crystal	symmetry	case	theory	remark	ω_max(Γ) [cm^-1]	measured
orthorhombic BeSiN₂	#33	2.5 GPa	PBEsol	without LO-TO splitting	938	-
Mg₂Cd₂ZnTe₅	#160	-	r2SCAN	without LO-TO splitting	279	-
MoPtS₂Te₂	#156	-	rVV10	without LO-TO splitting	265	-
CrB-type YSi	#63	uniaxial strain ε = -4.5% along [010]	r2SCAN	without LO-TO splitting	368	-
r-BN	-	3 GPa	LDA	without LO-TO splitting	1430	BN (rhombohedral, ABC stacking, R3m) at ambient pressure: highest zone-centre phonon = 1366 cm⁻¹ (powder, Raman spectroscopy)
MnFe₂Al₃	#123	4 GPa	PET-OMat-S (machine-learned potential)	without LO-TO splitting	356	-
Ti₆ZnAl	#200	-	PBEsol	without LO-TO splitting	320	-
Nb₅Hf	#12	-	HSE06	without LO-TO splitting	197	-
ZrTi2GeO8	I-4	-	PBEsol	without LO-TO splitting	761	-
CsRbTeF₆	#143	+0.5% isotropic strain within the (0001) plane	r2SCAN	without LO-TO splitting	523	-
Nb4V2Mo3	P-3m1	-	PBEsol	without LO-TO splitting	262	-
AgNCO	P21/m	+1% biaxial strain in the (001) plane	LDA	without LO-TO splitting	2268	unstrained AgNCO (P21/m): highest zone-centre phonon = 2152 cm⁻¹ (powder, FT-IR absorption)